Gd3CuSiS7 in P63, no. 173
functional: PBE+U
total magnetic moment per atom: 1.75 Bohr magnetons per atom

fcc palladium
functional: PBEsol
density of electronic states g(E) within roughly 0.2 eV on either side of the Fermi level: 2.120 states/eV per atom
mean Fermi speed: 2.955 10⁵ m/s
arithmetic mean of the Voigt and Reuss shear moduli: 52.40 GPa
Hill-averaged Young's modulus: 144.8 GPa
C11: 245.5 GPa
C12: 183.4 GPa
experiment: shear modulus 43 GPa (polycrystal), Young's modulus 121 GPa (isotropic mean value), C11 227.1 GPa (fcc, 298 K), C12 177.1 GPa (single crystal, 293 K, ultrasonic)

Rb2Sn2O3 in R-3m, no. 166
functional: AM05
computed band gap: 1.29 eV

t-hafnium oxide, +3% equibiaxial strain in (001)
functional: PBE0@PBE
computed band gap: 6.70 eV
experiment: unstrained HfO2 (monoclinic, P21/c): band gap 5.7 eV

InGaNAs in R3m, no. 160, +1% equibiaxial strain in (11-20)
functional: PBEsol
computed band gap: 0.00 eV

Na3LiI4 in P-43m, no. 215
functional: PBEsol
effective mass of electrons: 0.35 m_e

Sr2SnPbO6 in P4/mmm, no. 123, 2 GPa
functional: PBE+D3(BJ)
remark: doubtful
density of electronic states g(E) within roughly 0.2 eV on either side of the Fermi level: 0.029 states/eV per atom

Li2TaNbO6 in R3, no. 146, +2.25% biaxial strain in (11-20), no Poisson relaxation
functional: PBE
computed smallest valence-to-conduction band gap at the same k-point: 3.405 eV

potassium fluoride in Fm-3m, no. 225
functional: PBE+D3(BJ)
computed band gap: 6.19 eV
experiment: band gap 10.8 eV (rock salt, mostly low-temperature values)

Al2NP in P3m1, no. 156
functional: PBE
bulk modulus K: 109 GPa

CaCoBO4 in Ccc2, no. 37
functional: PBE+U
computed gap between occupied and unoccupied bands at the sampled k-points (may overestimate the band gap, reported as 0 below 0.1 eV): 1.45 eV

In7P4As3 in Cm, no. 8, +1.2% equibiaxial strain in (001)
functional: PBEsol
strain energy: 2.501 meV atom⁻¹
average in-plane stress (σ_xx + σ_yy)/2 (tensile > 0): 1.425 GPa

ScInGa2O6 in R3, no. 146
functional: LDA
remark: doubtful: it includes the strain energy of another functional's geometry
heat of formation: -2.46 eV/atom

AlVC2 in P3m1
functional: PET-OMAD-S (machine-learned potential)
softest optical mode frequency at q = 0 (negative if unstable): 147.7 cm-1

Sr2ZrVO6 in P4/mmm, no. 123, +3% equibiaxial strain in (001)
functional: WC
density of states at the Fermi level: 0.265 states/eV per atom
spin polarization around the Fermi energy: 100 %
maximum local spin moment: 0.963 μB

tetragonal calcium titanate in I4/mcm, no. 140, +2% equibiaxial strain in (001)
functional: RPBE
strain energy: 7.808 meV atom⁻¹
average in-plane stress (σ_xx + σ_yy)/2 (tensile > 0): 5.178 GPa

Sc2InAlN4 in P2/m, no. 10
functional: PBEsol
bulk modulus K: 212 GPa

CsCl-type InRh in Pm-3m
functional: PBEsol
mean atomic volume: 16.2 Å³ per atom
experiment: volume 16.32 Å³/atom (diffraction)

Ca2ZrSnO6 in Pmm2, no. 25
functional: rigid-ion Morse (force field)
mean atomic volume: 13.6 Å³ per atom

NbMo2ReS8 in Imm2
functional: PET-MAD-S 1.6+D3(BJ) (machine-learned potential)
softest optical mode frequency at q = 0 (negative if unstable): 33.22 cm-1

BaPbSn2O6 in Amm2, no. 38
functional: HSE06@PBE
computed smallest valence-to-conduction band gap at the same k-point: 3.461 eV

FeNiAl5 in Amm2, no. 38
functional: PBE
cell parameter a: 7.675 Å
b: 7.681 Å
lattice parameter c: 13.33 Å

strontium hydride fluoride in F-43m, no. 216, +1.5% biaxial strain in (001), no Poisson relaxation
functional: GW (G0W0@PBE)
computed band gap: 7.37 eV

Pd3Si2 in P-6m2, no. 187
functional: PBEsol
mean atomic volume: 15.2 Å³ per atom